First-principles data

Pb₄MgS₃Se₂ in I4mm
functional: TASK
hole mass (harmonic mean over directions): 0.323 m_e

InAl₃AsSb₃ in Pm
functional: TM
volume: 28.6 Å³ per atom

Hg₆SeTe₅ in P3m1
functional: DFT-PBEsol
formation energy: -0.14 eV per atom

CdPbSeTe in P3m1, under 4.5 GPa pressure
functional: HSEsol
computed band gap: 0.26 eV

PtTe in P6₃/mmc
functional: hybrid DFT (HSE06)
remark: without LO-TO splitting
highest zone-center phonon: 151 cm⁻¹
expt.: PtTe (R-3m): highest zone-centre phonon 185.1 cm⁻¹ (film, Raman)

MoVS3Se in P3m1
functional: PBEsol+SOC
density of states within about 0.2 eV of the Fermi level: 0.363 states/eV per atom
largest spin moment on one atom: 0.676 μB
largest orbital moment on one atom, in size: 0.001 μB

Sr₂BaPbTe₄ in P2/m
functional: DFT (r2SCAN)
remark: without LO-TO splitting
highest zone-center phonon: 135 cm⁻¹

ordered Ge₀.₅Si₂.₅C in Amm2
functional: vdW-DF3-opt2
volume: 15.2 Å³ per atom

MnCr₂Se₄ in P1̄
functional: DFT (r2SCAN)
remark: doubtful
largest spin moment on one atom: 4.392 μB

Sc3RhZn2 in P4/mmm
functional: DFT-PBEsol
formation energy: -0.58 eV per atom

BaSrHfNbO₆ in F4̄3m
functional: DFT (r2SCAN)
volume: 13.9 Å³ per atom

TiGeO₄ in Cmmm, +1.5% strain applied along the [001] axis
functional: BLYP
volume: 10.8 Å³ per atom

BaRhAsO₆ in P312, constrained to the BaRhSbO₆ lattice
functional: hybrid DFT (HSE06)
largest spin moment on one atom: 1.045 μB

Sr₂CdO₃ in I4/mmm, under 8 GPa pressure
functional: DFT (LDA)
computed band gap: 1.77 eV

Fe₃GaSn₂ in P6/mmm
functional: DFT (LDA)
magnetic moment: 0.00 μB per atom

ScRhZnCd₃ in R3m
functional: DFT-PBEsol
volume: 17.6 Å³ per atom